First-principles data

At the DD-RSH-CAM level, Zr3HfO8 [No. 121] ((100) in-plane biaxial strain of +1.5%, no out-of-plane cell relaxation) shows a theoretical energy gap of 6.72 eV.
According to GW (G0W0 from r²SCAN), AgCNS [No. 15] (applied [100]–[010] shear of +2.25%) has a theoretical minimum direct band gap of 4.084 eV.
According to SevenNet-l3i5 (machine-learned potential), YGe3 [Cmcm] (+1% biaxial strain in the (100) plane) has an E(ε) − E(0) of 1.399 meV per atom and an avg. in-plane stress (+ = tension) of 1.054 GPa.
According to DFT-r2SCAN, Au2Nb [No. 191] (under biaxial strain of -3% in the (11-20) plane) has a volume per atom of 16.6 Å³ per atom. Measurements on unstrained Au2Nb (P6/mmm) find a volume of 16.89 Å³/atom (diffraction).
According to GFN1-xTB (tight binding), GeSiC [No. 46] (at p = 9 GPa) (remark: doubtful: it relaxed to a cell whose proportions differ from the given one's by over 8%) has a volume per atom of 13.3 Å³ per atom.
According to HISS, MoAgCl6 [R-3] (+1% uniaxial strain along [1-100]) has a net magnetization of 0.12 Bohr magnetons per atom.
According to DFT-PBEsol, AgPd5P [No. 123] has a formation energy of -0.31 eV atom⁻¹.
According to DFT-HSE06, SnCr2MnSe6 [No. 146] (in the unit cell of MnCr2GeSe6) has a largest atomic spin magnetic moment of 4.462 μ_B.
At the GW (G0W0 from r²SCAN) level, Bi4SSeTe4 [No. 8] shows a theoretical minimum direct band gap of 1.066 eV.
According to PET-MAD-S 1.6+D3(BJ) (machine-learned potential), HfS3 [P21/m] has a volume per atom of 20.3 Å³ per atom.
At the BLYP level, CdMgS2 [No. 123] (at p = 6 GPa) shows a volume per atom of 19.0 Å³ per atom.
At the M06-SX level, Pb6S5Se [No. 12] (under uniaxial strain of +0.8% in the [100] direction) shows a theoretical minimum direct band gap of 0.935 eV.
According to HSEsol, W [Pm-3n] has a theoretical energy gap of 0.00 eV. Experiment gives it a band gap of 0 eV (β, a metal, no gap).
At the DFT-PBEsol level, Fe3GaN [Cmcm] shows a net magnetization of 0.89 Bohr magnetons per atom.
According to r²SCAN+D3(BJ), YAlCl6 [C2] (+1% biaxial strain in the (001) plane) has a volume per atom of 26.2 Å³ per atom.
According to AM05, Cu4Hf3SiGe [No. 174] has a mean density of states in a window of roughly ±0.2 eV centred on E_F of 0.327 states/eV per atom.